TiAgNaRb₂Se₄ (C222) by HSE06 hybrid DFT => theoretical Eg 2.36 eV
Al₄PAs₂Sb (I4̄) by r2SCANh => theoretical Eg^dir 1.899 eV
WCa₃O₆ (C2/m) by OFR2 => formation enthalpy -2.86 eV/atom [observed: WCa3O6 (P21/c): formation enthalpy = -2930.5 kJ/mol (298 K)]
Al₆Cu₂RhPt₃ (I4mm) by r2SCAN+D3(BJ) => DOS near EF (about ±0.4 eV) 0.324 states/eV per atom
CdHg4Se4Te (I-4m2) by MACE-MPA-0 (machine-learned potential) => shear modulus (VRH average) 13.56 GPa, VRH-averaged elastic modulus E 36.38 GPa, C11 62.23 GPa, C12 21.23 GPa, C13 33.25 GPa, C33 45.10 GPa
B4N2PAs (P3m1), at 12 GPa by GGA-PBEsol (remark: without LO-TO splitting) => highest Γ-point phonon frequency 1020 1/cm
TiMgF₆ (Fm3̄m), cell parameters taken from MgZrF₆ by r2SCAN meta-GGA => εs 8.4
AuAgRh₂Hf₈ (I4/mmm), -3% isotropic strain within the (110) plane by r2SCAN meta-GGA (remark: without LO-TO splitting) => highest Γ-point phonon frequency 185 1/cm
chalcopyrite GaCuTe₂ (I4̄2d), -1.5% [110] uniaxial strain by GGA-PBEsol => strain energy 1.420 meV atom⁻¹, uniaxial normal stress (compression negative) -1.139 GPa
Zn₆CdPd₂ (P6̄2m) by HSEsol+SOC => theoretical Eg 0.00 eV
Nb4VCrC2N4 (Cm), -1.5% biaxial strain in the (100) plane by r2SCAN+SOC => DOS near EF (about ±0.4 eV) 0.358 states/eV per atom, strain energy 10.42 meV atom⁻¹, mean in-plane stress σ∥ (positive = tensile) -11.14 GPa
ZnIn2SnP4 (I-42m) by PET-OMat-S (machine-learned potential) => mean atomic volume 24.8 A^3/atom
Ag₂CuMg₃ (P4/mmm) by r2SCAN+SOC => formation enthalpy -0.15 eV/atom
TiHfN (P3m1) by GGA-PBEsol => formation enthalpy -1.33 eV/atom
Al₃Sc₃N₂O₆ (C2/m) by r2SCAN meta-GGA => length of lattice vector a 10.25 Å, b 5.928 Å, c 6.009 Å, mass density 3.747 g/cm3, ⟨dNN⟩ 1.959 Å, β (conventional cell) 124.4 °
PbSrF₆ (R3̄) by r2SCAN meta-GGA (remark: without LO-TO splitting) => highest Γ-point phonon frequency 546 1/cm
Zn₃CdSe₂Te₂ (R3m) by r2SCAN meta-GGA => lowest ω_opt(Γ) (< 0 if imaginary) 28.51 1/cm
SiS2 (Pnnm) by GGA-PBEsol (remark: doubtful) => mean high-frequency relative permittivity 12.20, directionally averaged long-wavelength refractive index 3.493
CdGeAs₂ (C2) by HSE06 hybrid DFT => DOS near EF (about ±0.4 eV) 0.097 states/eV per atom
ordered Mg₀.₅Zn₀.₅O (Pmmn), -0.75% isotropic strain within the (100) plane by HSE06+BSE => refractive index at 589 nm including excitonic effects 1.963
Sn6SiO8 (F-43m) by GGA-PBEsol => mean atomic volume 18.2 A^3/atom [observed: Sn6SiO8 (P63mc): volume = 18.77 Å³/atom (diffraction)]
Nb2RuCu (Cmmm) by SevenNet-0 (machine-learned potential) => lowest ω_opt(Γ) (< 0 if imaginary) 18.72 1/cm
CoGe (P6/mmm) by HISS => mean atomic volume 13.0 A^3/atom
zinc blende CdSe (F4̄3m) by PET-OMat-S (machine-learned potential) => average κL at room temperature 9.992 W/(m·K), average κL at room temperature (isotopically pure) 10.28 W/(m·K) [observed: CdSe (hexagonal, P63mc): thermal conductivity = 0.09 W/(cm K)]
W₂BiKO₈ (I4̄), cell parameters taken from AgBiW₂O₈ by GGA-PBEsol (remark: without LO-TO splitting) => highest Γ-point phonon frequency 916 1/cm
Zr2S (P63/mmc), +1.5% uniaxial strain along [0001] by HSEsol => DOS near EF (about ±0.2 eV) 0.334 states/eV per atom, strain energy 3.302 meV atom⁻¹, uniaxial normal stress (compression negative) 3.608 GPa
wurtzite ZnTe, +3% isotropic strain within the (112̄0) plane by HSE06 hybrid DFT => relative change in the (112̄0) interplanar spacing -1.868 %
GaWHf (Imma) by PET-MAD-S 1.6 (machine-learned potential) => B0 150 GPa
ZrTa₂CN₂ (Pm) by GGA-PBEsol => DOS near EF (about ±0.4 eV) 0.445 states/eV per atom, highest Γ-point phonon frequency of the simulation cell 725.0 1/cm
HgCaO₂ (R3̄m) by GGA-PBEsol (remark: without LO-TO splitting) => highest Γ-point phonon frequency 659 1/cm
Cu4Si2Te5S (Cm) by GGA-PBEsol => DOS near EF (about ±0.4 eV) 0.269 states/eV per atom, highest Γ-point phonon frequency of the simulation cell 353.3 1/cm, energy of mixing ΔE_mix (reference states: Cu₂SiS₃ and Cu₂SiTe₃, both in space group Imm2) 38.17 meV atom⁻¹
rutile GeO2 (P42/mnm), +2% biaxial strain in the (110) plane, other dimensions held by r2SCAN meta-GGA => strain energy 15.17 meV atom⁻¹, mean in-plane stress σ∥ (positive = tensile) 13.07 GPa